| crystal | symmetry | system | experimental value | functional | remark | highest optical phonon frequency at Γ [1/cm] |
|---|---|---|---|---|---|---|
| ordered Ge0.3Si0.7 | Imm2 | - | Ge0.3Si0.7 (alloy, Fd-3m): highest zone-centre phonon 499 cm⁻¹ (film, Raman) | Tersoff (force field) | without LO-TO splitting | 525 |
| rammelsbergite (NiAs2) | - | uniaxial [010] strain of +3.6%, laterally clamped | - | DFT-PBEsol | without LO-TO splitting | 264 |
| AuSiAs | F-43m | keeping the NiSiAs lattice | - | MACE-MPA-0 (machine-learned potential) | without LO-TO splitting | 304 |
| TiMg2GeO6 | R3 | - | - | MACE-MPA-0 (machine-learned potential) | without LO-TO splitting | 684 |
| Hg3SSeTe | P3m1 | - | - | PET-OMat-S (machine-learned potential) | without LO-TO splitting | 244 |
| Zr3TiN4 | P4/mmm | - | - | DFT-PBE | without LO-TO splitting | 599 |
| AlScO3 | P4/mbm | - | - | DFT-PBE | without LO-TO splitting | 851 |
| ordered Mg0.25Cd0.25Zn0.5Se | Pm | - | - | PET-OMAD-S+D3(BJ) (machine-learned potential) | without LO-TO splitting | 308 |
| ordered Sn0.5Ge0.25Si0.25 | P-4m2 | -1% biaxial strain parallel to (001) | - | PBE+D3 | doubtful: the k-mesh, or the interpolation on it, may be too coarse; without LO-TO splitting | 321 |
| TiTaRuCu | F-43m | - | - | PET-OMAD-S (machine-learned potential) | without LO-TO splitting | 215 |
| LiNbO3-type SnMgO3 | - | uniaxial [0001] strain of -3%, laterally clamped | - | DFT-PBEsol | without LO-TO splitting | 691 |
| AgCa2O6I | Fm-3m | - | - | MACE-MPA-0 (machine-learned potential) | without LO-TO splitting | 671 |
| WTi | Pm-3m | ε_[111] = -1.2%, uniaxial | - | DFT-r2SCAN | without LO-TO splitting | 252 |
| CsCl-type CsAu | Pm-3m | +2.4% uniaxial strain along [001] | - | DFT (LDA) | without LO-TO splitting | 68 |
| As2S2Te | I41md | - | - | MACE-MPA-0+D3(BJ) (machine-learned potential) | without LO-TO splitting | 362 |
| BaSrTi2O6 | Amm2 | +3% biaxial strain in the (001) plane | - | DFT-PBEsol | without LO-TO splitting | 631 |
| Co2Ag | P-3m1 | - | - | PET-OMat-S (machine-learned potential) | without LO-TO splitting | 278 |
| TiSi | Cmmm | -1% biaxial strain parallel to (010) | - | DFT-PBEsol | without LO-TO splitting | 376 |
| ordered AlP0.4As0.6 | R3m | -0.5% biaxial strain parallel to (0001) | - | DFT-PBE | without LO-TO splitting | 443 |
| CdI2-type HfSe2 | - | ε_[11-20] = -1%, uniaxial | - | rev-vdW-DF2 | without LO-TO splitting | 226 |
| Al3AsSb2 | P3m1 | -1.5% biaxial strain in the (11-20) plane | - | DFT (LDA) | without LO-TO splitting | 372 |
| HfCdSi2O7 | C2 | - | - | MACE-MPA-0 (machine-learned potential) | without LO-TO splitting | 1002 |
| Mo2SSe3 | - | sheet, +2% uniaxial strain along a shortest lattice vector | - | GFN1-xTB (tight binding) | without LO-TO splitting | 352 |
| Ga6WTa | C2/m | - | - | SevenNet-l3i5 (machine-learned potential) | without LO-TO splitting | 210 |
| InGa2AlO6 | Cm | - | - | MACE-MPA-0 (machine-learned potential) | without LO-TO splitting | 740 |
| Al2PtCo | Fm-3m | - | - | optB88-vdW | without LO-TO splitting | 314 |
| TiC | Fm-3m | keeping the HfC lattice | - | DFT-PBEsol | without LO-TO splitting | 326 |
| ordered Ga0.25Al0.75Sb | Amm2 | - | - | DFT-PBE | without LO-TO splitting | 326 |
| cubic Laves phase Cu2Mg | - | - | - | DFT-r2SCAN | without LO-TO splitting | 310 |
| α-Ti | P63/mmc | - | - | DFT-r2SCAN | without LO-TO splitting | 168 |
| ordered Mg0.5Zn0.5Se | R3m | - | - | DFT-PBE | without LO-TO splitting | 293 |
| γ-ZrH | - | at 6 GPa | - | DFT-PBE | without LO-TO splitting | 1383 |